1. SnNi8GeSi6 [#38]: DFT (r2SCAN) volume 12.2 Å³ per atom
2. hexagonal lithium iodide, (10-10) surface, 15.8-Å-thick slab: PBE+D3(BJ) computed minimum vertical band gap 4.306 eV [lab value: LiI (P63mc): optical gap 6.12 eV (film, exciton spectrum)]
3. chromium monotelluride, (10-10)-oriented slab, film thickness ~10 Å: DFT (PBEsol) DOS within ~0.2 eV of EF 0.589 states/eV per atom, spin polarization around the Fermi energy 34.66 %, maximum local spin moment 3.527 μ_B
4. LaRu2Si2 [I4/mmm], neutral Si-on-Ru antisite, 25-atom cell, from the pure elements: DFT-LDA (remark: doubtful: it includes the strain energy of another functional's geometry) E_form 1.79 eV